Calculated properties

WMoSe2Te2 (P-6m2) by GGA-PBE => computed direct band gap 0.802 eV
zinc blende ZnS (F-43m, No. 216) by SCAN => computed direct band gap 2.707 eV [experimental value: band gap = 3.68 eV (zinc blende, direct, bulk)]
CdZnSSe (R3m) by r²SCAN => computed direct band gap 1.159 eV [experimental value: Cd0.5Zn0.5S0.5Se0.5 (wurtzite, P63mc): band gap = 2.45 eV (film, 300 K, optical transmission)]
ordered Ge<sub>1.5</sub>Si<sub>1.5</sub>N<sub>4</sub> (R3, No. 146), +2.4% equibiaxial strain in (10-10), other strain components zero by GGA-PBE => computed direct band gap 2.321 eV